* In4SSeTe2 (#8): r2SCAN+D3(BJ) average layer-to-layer distance 8.601 Å
* C3PbSi2 (#44), (100) facet, 8.2 Å film: PW91 (remark: doubtful: it includes the strain energy of another functional's geometry) γ_surf 2.1 J/m2
* BaHfO6SrTi (#129): MACE-MPA-0 (machine-learned potential) formation energy per atom -3.4 eV atom⁻¹
* InP, (110) facet, 12.5 Å film: DFT (PBEsol) ionization potential 5.2 eV; vs expt.: ionisation energy 5.69 eV ((110) face, photoelectric threshold)
* CsI6Li4Rb (#12): r2SCAN meta-GGA (remark: doubtful: it includes the strain energy of another functional's geometry) formation energy referenced to the Immm phases of CsLi2I3 and RbLi2I3 1.531 meV/atom
* BrCl3Li4 (#65), Te substituting for Cl (site 2 of 2), 1 in 12: DFT (PBE) M_tot per cell 1 Bohr magnetons, largest local magnetic moment (spin contribution) 0.320 Bohr magnetons
* Se5Te3W4 (#156): PBE+D3(BJ) formation energy per atom -0.4 eV atom⁻¹
* Ti3Nb2N5 (Immm), (001) surface, 22.8 Å film: r2SCAN+rVV10 density of states N(E) averaged over approximately EF ± 0.2 eV 0.446 states/eV per atom
* AlGa3N4 (#215), neutral Al vacancy defect, 32-atom cell: r2SCAN+D4 M_tot per cell 3 Bohr magnetons, largest local magnetic moment (spin contribution) 0.476 Bohr magnetons
* Li3NbS4 (#215), Cl substituting for S, 1 in 16: r2SCAN meta-GGA a-axis length 6.048 Å, average distance from the dopant site to its 4 nearest neighbors 2.626 Å
* N3Nb2Ta3Zr (#8): DFT (PBEsol) formation energy per atom -1.2 eV atom⁻¹
* CdCuGe (Ima2), Bi substituting for Ge, 1 in 8: DFT (PBE) density of states N(E) averaged over approximately EF ± 0.4 eV 0.344 states/eV per atom
* orthorhombic CaO3Ti, (001) facet, 5.3 Å film: r2SCAN meta-GGA EA 2.8 eV
* HfMgN2 (#122), (110) facet, 8.6 Å film: DFT (PBE) EA 2.7 eV
* Cd3S2Se2Zn (#8), (010) facet, 10.4 Å film: DFT (PBE) calculated band gap 1.5 eV
* SiTe2 (#164), nanosheet, 2 layers: DFT-LDA density of states N(E) averaged over approximately EF ± 0.2 eV 0.483 states/eV per atom
* Td-Te2W, nanosheet, 2 layers: PBE+D3(BJ) cleaving energy 0.6 J/m2
* CoFeNi (#107), (100) facet, 4.9 Å film: DFT (PBEsol) γ_surf 2.8 J/m2
* CrN2Ti (#123), (110) facet, 8.3 Å film: DFT (PBEsol) γ_surf 1.4 J/m2
* Heusler Co2SnTi, (110) facet, 4.3 Å film: SevenNet-l3i5 (machine-learned potential) γ_surf 1.2 J/m2
* AlO4P (#82), Ge substituting for Al, 1 in 5: DFT (PBEsol) calculated widest gap in the density of states around EF 3.170 eV, calculated energy gap between occupied and unoccupied states 0.373 eV; vs expt.: undoped AlO4P (phase not stated): optical gap 8.1 eV
* AgBr2Cl3Li3Na (#44): PET-MAD-S 1.6 (machine-learned potential) mean atomic volume 21 Å^3/atom
* Se4SnTi (#10), Sb substituting for Sn, 1 in 4: PBE+D3(BJ) density of states N(E) averaged over approximately EF ± 0.4 eV 0.341 states/eV per atom
* LiSbF2Br2 (Pmn21), (100) surface, 3.9 Å film: DFT (PBEsol) average nearest-neighbour interatomic distance 2.146 Å, film thickness measured between the outermost atomic centers 3.216 Å, minimum nearest-neighbour distance 1.838 Å